{"formula": "Hf2Ti2VN5", "sg": "R-3m", "case": "-1.5% uniaxial strain along [11-20]", "xc": "PBE", "volume [A^3/atom]": 10.2}
{"formula": "CsBiO3", "sg": "Pm-3m", "case": "-2.4% uniaxial strain along [001]", "xc": "PBEsol", "volume [A^3/atom]": 16.1}
{"formula": "FePtNi2", "sg": "Pmma", "case": "+1.5% biaxial strain in the (100) plane", "xc": "PBEsol", "volume [A^3/atom]": 12.2}
{"formula": "Sc2GeSb2Se7", "sg": "P-3m1", "case": "+0.75% biaxial strain in the (0001) plane", "xc": "rev-vdW-DF2", "conduction-band effective mass [m0]": 0.28}
{"formula": "hübnerite (manganese(II) tungstate)", "case": "spins ferromagnetic", "xc": "LDA", "calculated energy gap [eV]": 0.22}
{"formula": "Ag2PdP2O7", "sg": "C2/c", "case": "+2% biaxial strain in the (010) plane", "xc": "HSE06@PBE", "calculated direct gap E_g,dir [eV]": 3.129}
{"formula": "PtPd3SiGe3", "sg": "Pm", "case": "+2% biaxial strain in the (001) plane, other dimensions held", "xc": "MS2", "mean density of states in a window of roughly ±0.2 eV centred on E_F [states/eV per atom]": 0.266}
{"formula": "ordered Si0.5Ge0.5", "sg": "I-4m2", "xc": "PBE", "mean density of states in a window of roughly ±0.2 eV centred on E_F [states/eV per atom]": 0.360, "Fermi-surface average of v_F [10⁵ m/s]": 13.40}
{"formula": "GaSc3AlN5", "sg": "Cm", "xc": "PBEsol", "directionally averaged hole effective mass (harmonic mean) [m0]": 0.459}
{"formula": "LaAlO3", "sg": "I4/mcm", "xc": "PBEsol", "volume [A^3/atom]": 10.8, "experiment": "LaAlO3 (Pm-3m): volume 11.11 Å³/atom (diffraction)"}
{"formula": "AgInAsCl", "sg": "P3m1", "case": "+2% biaxial strain in the (0001) plane", "xc": "BLYP", "energy relative to the unstrained structure [meV/atom]": 4.249, "mean in-plane stress (negative in compression) [GPa]": 1.157}
{"formula": "Mg2SnBr6", "case": "2D slab, -1.5% biaxial strain in its plane", "xc": "PBE", "energy relative to the unstrained structure [meV/atom]": 2.518, "average in-plane stress σ_2D (+ tensile, − compressive) [N/m]": -0.552}
{"formula": "MoGeSi", "sg": "I4mm", "case": "+2.4% biaxial strain in the (001) plane", "xc": "PBEsol", "unit-cell parameter a [Å]": 3.324, "lattice parameter c [Å]": 7.936, "mass per unit volume [g/cm3]": 7.450, "mean nearest-neighbor separation [Å]": 2.607, "shortest Ge–neighbor distance in the first coordination shell [Å]": 2.589, "distance from Ge to its farthest first-shell neighbor [Å]": 2.725}
{"formula": "CuGaPCl", "sg": "I212121", "case": "-1.5% biaxial strain in the (001) plane, other dimensions held", "xc": "PBEsol", "calculated energy gap [eV]": 0.70}
{"formula": "niobyl arsenate", "sg": "P4/nmm", "xc": "PBE0@PBE", "calculated energy gap [eV]": 5.97}
{"formula": "ordered TaSi0.5Ge0.5", "sg": "Pmmm", "xc": "PBEsol", "polycrystalline transverse sound velocity [km/s]": 2.580, "Debye temperature from elastic constants [K]": 341.5}
{"formula": "AgCuMnF6", "sg": "P42nm", "xc": "PBE+U", "maximum atom-resolved spin moment [Bohr magnetons]": 4.370}
{"formula": "GeSiN2O", "sg": "Cm", "case": "+3% uniaxial strain along [010]", "xc": "PBE", "distance from Ge to its farthest first-shell neighbor [Å]": 1.864, "mean transverse normal strain [%]": -0.709}
{"formula": "boron subphosphide", "sg": "R-3m", "xc": "PBEsol", "unit-cell parameter a [Å]": 5.971, "lattice parameter c [Å]": 11.79, "mass per unit volume [g/cm3]": 2.623, "mean nearest-neighbor separation [Å]": 1.762, "shortest P–neighbor distance in the first coordination shell [Å]": 1.909, "distance from P to its farthest first-shell neighbor [Å]": 1.909, "experiment": "a = 5.99, c = 11.84 Å (rhombohedral), density 2.597 g/cm³ (boron carbide type, 300 K, X-ray)"}
{"formula": "BeAl", "sg": "P-6m2", "xc": "MACE-MPA-0 (machine-learned potential)", "formation energy [eV per atom]": 0.29}
{"formula": "SnHgTeSe", "case": "sheet", "xc": "LDA", "remark": "doubtful", "work function Φ [eV]": 4.90}
{"formula": "beta-beryllia", "case": "+2% biaxial strain in the (001) plane, other dimensions held", "xc": "GW (G₀W₀@PBE)", "calculated energy gap [eV]": 9.58, "experiment": "unstrained BeO (P63mc): band gap 10.4 eV"}
{"formula": "GaAlN2", "sg": "R3m", "xc": "PET-MAD-S 1.6 (machine-learned potential)", "bulk elastic modulus [GPa]": 196}
{"formula": "HfSnTe4", "sg": "I-4", "xc": "PBEsol", "remark": "doubtful: the gap is so narrow that the bands may be inverted", "directionally averaged hole effective mass (harmonic mean) [m0]": 0.475}
{"formula": "Mo3C2", "sg": "P63/mmc", "xc": "PBEsol", "formation energy [eV per atom]": 0.09, "experiment": "Mo3C2 (phase not stated): formation enthalpy -64 kJ/mol"}
{"formula": "Ag3Sb", "sg": "Pm-3m", "xc": "PBEsol", "volume [A^3/atom]": 18.6, "experiment": "Ag3Sb (Pmm2): volume 18.93 Å³/atom (diffraction)"}
{"formula": "V2Ni", "sg": "Fm-3m", "case": "at 3 GPa", "xc": "r²SCAN", "mean density of states in a window of roughly ±0.2 eV centred on E_F [states/eV per atom]": 1.778, "Fermi-surface average of v_F [10⁵ m/s]": 2.413}
{"formula": "BaY2Ta2O9", "sg": "I4/mmm", "case": "at 4 GPa", "xc": "r²SCAN", "conduction-band effective mass [m0]": 0.45}
{"formula": "Ni3Ga", "sg": "Pm-3m", "xc": "r²SCAN", "remark": "doubtful: it includes the strain energy of another functional's geometry", "formation energy [eV per atom]": -0.29}
{"formula": "LaScAl2O6", "sg": "Imm2", "xc": "PBEsol", "remark": "without LO-TO splitting", "maximum zone-center phonon frequency (no LO-TO splitting) [1/cm]": 748}
{"formula": "SbScO3", "sg": "P4mm", "xc": "rev-vdW-DF2", "directionally averaged hole effective mass (harmonic mean) [m0]": 0.575}
{"formula": "lutetium orthotantalate", "sg": "P-4m2", "case": "at 3 GPa", "xc": "PBEsol", "volume [A^3/atom]": 10.7, "experiment": "LuTaO4 (P2/c) at ambient pressure: volume 11.92 Å³/atom (diffraction)"}